{"compound": "Po3Bi2", "system": "sheet, two layers, turned 180°, Po over a deeper Po", "method": "HSE06+D3", "lattice constant a [Å]": 4.454, "mean distance to the nearest neighbour [Å]": 3.164, "height between the outermost atoms [Å]": 18.36, "spacing of the two layers' centres [Å]": 10.64}
{"compound": "CdHgS2", "space_group": "R3m", "method": "DFT-r2SCAN", "lattice constant a [Å]": 4.184, "lattice constant c [Å]": 20.43, "density [g/cm³]": 6.066, "mean distance to the nearest neighbour [Å]": 2.555, "mean distance from Hg to its 4 nearest neighbours [Å]": 2.568}
{"compound": "NiAs-type IrSn", "space_group": "P63/mmc", "method": "DFT-r2SCAN", "lattice constant a [Å]": 3.993, "lattice constant c [Å]": 5.642, "density [g/cm³]": 13.25, "mean distance to the nearest neighbour [Å]": 2.703, "mean distance from Sn to its 6 nearest neighbours [Å]": 2.703, "expt.": "a = 3.988, c = 5.567 Å (NiAs type)"}
{"compound": "A15 V3Sn", "method": "DFT-r2SCAN", "lattice constant a [Å]": 4.935, "density [g/cm³]": 7.502, "mean distance to the nearest neighbour [Å]": 2.540, "mean distance from V to its 14 nearest neighbours [Å]": 2.868, "expt.": "a = 4.94 Å (powder)"}
{"compound": "LaCuAu2", "space_group": "Cmcm", "method": "DFT-r2SCAN", "lattice constant a [Å]": 6.750, "lattice constant b [Å]": 11.32, "lattice constant c [Å]": 4.518, "density [g/cm³]": 11.48, "mean distance to the nearest neighbour [Å]": 2.827, "mean distance from Au to its 10 nearest neighbours [Å]": 2.974}
{"compound": "CeAgGe", "space_group": "P63mc", "method": "DFT-PBEsol", "lattice constant a [Å]": 4.498, "lattice constant c [Å]": 7.354, "density [g/cm³]": 8.263, "mean distance to the nearest neighbour [Å]": 2.773, "mean distance from Ag to its 3 nearest neighbours [Å]": 2.617, "expt.": "a = 4.544, c = 7.711 Å (diffraction)"}
{"compound": "EuZnSi", "space_group": "P63/mmc", "method": "DFT-PBEsol", "lattice constant a [Å]": 4.194, "lattice constant c [Å]": 8.152, "density [g/cm³]": 6.565, "mean distance to the nearest neighbour [Å]": 2.669, "mean distance from Si to its 3 nearest neighbours [Å]": 2.421, "expt.": "a = 4.302, c = 8.616 Å (diffraction)"}
{"compound": "MnCo2Sn", "space_group": "Fm-3m", "method": "DFT-PBEsol", "lattice constant a [Å]": 5.901, "density [g/cm³]": 9.425, "mean distance to the nearest neighbour [Å]": 2.555, "mean distance from Mn to its 8 nearest neighbours [Å]": 2.555, "expt.": "a = 6 Å (L2_1 full Heusler)"}
{"compound": "Rb2Pt3S4", "space_group": "Fmmm", "method": "DFT-r2SCAN", "lattice constant a [Å]": 6.409, "lattice constant b [Å]": 10.92, "lattice constant c [Å]": 13.06, "density [g/cm³]": 6.425, "mean distance to the nearest neighbour [Å]": 2.626, "mean distance from S to its 3 nearest neighbours [Å]": 2.359, "expt.": "a = 6.39, b = 10.84, c = 13.3 Å (diffraction, on the paper's own axes)"}
{"compound": "zinc-blende cadmium selenide", "method": "DFT-r2SCAN", "lattice constant a [Å]": 6.138, "density [g/cm³]": 5.497, "mean distance to the nearest neighbour [Å]": 2.658, "mean distance from Cd to its 4 nearest neighbours [Å]": 2.658, "expt.": "a = 6.052 Å (zincblende, 300 K), density 5.66 g/cm³ (zinc blende)"}
{"compound": "Ti2Pt3", "space_group": "Cmcm", "method": "DFT-r2SCAN", "lattice constant a [Å]": 14.18, "lattice constant b [Å]": 4.751, "lattice constant c [Å]": 4.628, "density [g/cm³]": 14.51, "mean distance to the nearest neighbour [Å]": 2.638, "mean distance from Pt to its 12 nearest neighbours [Å]": 2.815}
{"compound": "Co2NiCuAl4", "space_group": "Pmm2", "method": "DFT-PBEsol", "lattice constant a [Å]": 2.833, "lattice constant b [Å]": 4.063, "lattice constant c [Å]": 8.165, "density [g/cm³]": 6.150, "mean distance to the nearest neighbour [Å]": 2.455, "mean distance from Al to its 8 nearest neighbours [Å]": 2.481}